When Na2Zn3(SeO3)4 in C2/c is calculated with LDA, the lattice constant a is 11.740 Å, the cell parameter along the b axis is 6.544 Å, the c-axis lattice parameter is 14.422 Å and the beta is 90.80 °. We ran PBE+D3 on YNiC2 in Amm2 and found that its lattice constant a is 3.556 Å, its cell parameter along the b axis is 4.492 Å and its c-axis lattice parameter is 5.967 Å. Experimentally, it has a = 3.572, b = 4.507, c = 6.032 Å (single crystal, 320 K, single-crystal X-ray diffraction, on the paper's own axes). We ran vdW-DF3-opt2 on MnGeAs2 in I-42d and found that its lattice constant a is 5.779 Å and its c-axis lattice parameter is 11.045 Å. We ran optB88-vdW on HoAu2 in I4/mmm and found that its lattice constant a is 3.722 Å and its c-axis lattice parameter is 9.010 Å. Measurements on HoAu2 (I4/mmm) find a = 3.676, c = 8.934 Å (CaC2 type).